Calculated properties

Formula; Space group; System; measured; Method; Result
chalcopyrite CuInSe2; I-42d; -2% uniaxial strain along [001]; unstrained CuInSe2 (I-42d): volume 24.24 Å³/atom (diffraction); PBE+D3(BJ); V/N 24.7 Å^3/atom
orthorhombic Fe3Pt2Ni3; Pmmm, no. 47; +4.5% shear strain between [100] and [010]; -; DFT-PBE; "nearest-neighbor distance averaged over all atoms 2.558 angstrom; minimum distance from Fe to its nearest neighbors 2.558 angstrom; distance from Fe to its farthest first-shell neighbor 2.676 angstrom"
rhombohedral Li2ZrWO6; R3, no. 146; -; -; DFT-PBE; formation enthalpy -2.56 eV/atom
tetragonal AgIn2Bi2; I4mm, no. 107; on the lattice of CuIn2Bi2; -; PBE+D3(BJ); "nearest-neighbor distance averaged over all atoms 3.119 angstrom; mean distance d_avg of the 12 nearest atoms from the Ag site 3.119 angstrom"
tetragonal ordered Sc0.5In0.5N; P4/mmm, no. 123; -; -; DFT-PBEsol; V/N 12.1 Å^3/atom
CoCuAl2; P4/mmm; -; -; LDA (VWN); "density of states within about 0.2 eV of the Fermi energy 0.527 states/eV per atom; Fermi velocity averaged over the Fermi surface 4.297 10⁵ m/s; largest on-site spin moment 0.000 μB"
P-gold monobromide; -; -4.5% uniaxial strain along [100]; unstrained AuBr (P42/ncm): volume 28.02 Å³/atom (diffraction); r²SCAN+D4; V/N 27.6 Å^3/atom
LiCH3S3; Pna21; -; -; MACE-MPA-0+D3(BJ) (machine-learned potential); V/N 17.1 Å^3/atom
Ni4GeSi3; R3; -; -; revTPSS; density of states within about 0.2 eV of the Fermi energy 0.339 states/eV per atom
rhombohedral AuAl; R-3m, no. 166; -; -; PET-OMAD-S (machine-learned potential); energy per atom referenced to the P21/m structure 108.7 meV/atom
orthorhombic BaSrZr2O6; Amm2, no. 38; -; -; DFT-r2SCAN; formation enthalpy -3.62 eV/atom
Sn2PtS2Se4; -; atomically thin sheet; -; DFT-PBEsol; ionization potential (IP) 5.69 eV
ScInAlN3; I4mm; -; -; DFT-PBE; formation enthalpy -0.78 eV/atom
monoclinic GeSi2O6; C2, no. 5; -2.4% uniaxial strain along [001], other dimensions held; -; DFT-PBE; calculated band gap Eg 4.60 eV
RuSi2; Fm-3m; -; -; DFT-r2SCAN; Fermi-level density of states 0.793 states/eV per atom
rhombohedral CaLa2HfZn4; R-3m, no. 166; +2% uniaxial strain along [0001]; -; SCAN; density of states within about 0.2 eV of the Fermi energy 0.934 states/eV per atom